Calculated properties

Ge3Si (P-4m2, no. 115), P = 4 GPa; DFT-PBEsol; average volume per atom 21.2 Å^3/atom
SrLaInSn (F-43m, no. 216); BEEF-vdW; average volume per atom 32.6 Å^3/atom
Ge3Sn6C (R3m, no. 160); GFN1-xTB (tight binding); average volume per atom 25.9 Å^3/atom
K3NaMoWO8 (P3m1, no. 156), uniaxial strain ε = +0.5% along [11-20]; DFT (r2SCAN); average volume per atom 17.1 Å^3/atom
CrIrTe (Cmcm, no. 63); DFT (LDA); average volume per atom 19.2 Å^3/atom
Cd3ZnSe4 (I-42m); WC; average volume per atom 26.5 Å^3/atom
HfV3Ga2C2 (P3m1); DFT-PBEsol; average volume per atom 12.6 Å^3/atom
In3AsSb2 (P3m1, no. 156); DFT (r2SCAN); average volume per atom 33.0 Å^3/atom
TaW5 (Cmmm, no. 65), P = 6 GPa; DFT (LDA); average volume per atom 15.4 Å^3/atom
YPd2Al (P63/mmc, no. 194); OFR2; average volume per atom 18.3 Å^3/atom
Sb2AlNAs2 (P3m1); DFT (r2SCAN); average volume per atom 24.2 Å^3/atom
InSe (C2/m), -4.5% uniaxial strain along [001]; r2SCAN+D3(BJ) (remark: doubtful: it relaxed to a cell whose proportions differ from the given one's by over 8%); average volume per atom 26.1 Å^3/atom
2H-silicon carbide, uniaxial strain ε = +1.6% along [1-100]; GFN1-xTB (tight binding); average volume per atom 11.4 Å^3/atom [observed: unstrained SiC (P63mc): volume = 10.34 Å³/atom (diffraction)]
Sb3As (R-3m, no. 166); DFT-PBEsol; average volume per atom 28.0 Å^3/atom
Cu2CdSnSeS3 (Cm, no. 8); DFT-PBEsol; average volume per atom 21.5 Å^3/atom
In2GaBi3 (Cm, no. 8); hybrid DFT (HSE06); average volume per atom 28.4 Å^3/atom
Cs2ZnF5 (P4/mmm, no. 123); SevenNet-l3i5 (machine-learned potential); average volume per atom 22.8 Å^3/atom
NbPd4 (I4/m); DFT-PBEsol; average volume per atom 14.9 Å^3/atom
NbVN2 (P3m1, no. 156); MS-PBEl; average volume per atom 11.9 Å^3/atom
Sc2Rh2Zn (Immm); DFT-PBEsol; average volume per atom 16.9 Å^3/atom
La3GeSeS (C2, no. 5); DFT-PBEsol; average volume per atom 27.2 Å^3/atom
Mo2SiGe (Cmmm, no. 65); OFR2; average volume per atom 14.7 Å^3/atom
LaAgCdSb2 (P3m1, no. 156), P = 1 GPa; PET-OMat-S+D3(BJ) (machine-learned potential); average volume per atom 27.3 Å^3/atom
VTaO4 (F222, no. 22); DFT-PBEsol (remark: not the ground state); average volume per atom 11.8 Å^3/atom
CaPdH2 (R-3m, no. 166); BEEF-vdW; average volume per atom 15.3 Å^3/atom
Ag2Cu2TiTe4 (I-42m, no. 121); PBE0; average volume per atom 27.1 Å^3/atom
Sn4SiGe3 (Pmm2, no. 25); DFT (LDA); average volume per atom 27.7 Å^3/atom
Nb2WVC4 (P3m1, no. 156); DFT-PBEsol; average volume per atom 10.5 Å^3/atom
Cu6SnTeSe4S4 (Imm2, no. 44); DFT (r2SCAN); average volume per atom 21.0 Å^3/atom
CsMgAuSe2 (Cmme, no. 67); DFT-PBEsol; average volume per atom 28.8 Å^3/atom
Ti3Ta2Zn (Cmmm, no. 65); DFT (r2SCAN); average volume per atom 16.8 Å^3/atom
MgIn3 (Pm-3m); DFT-PBEsol; average volume per atom 23.9 Å^3/atom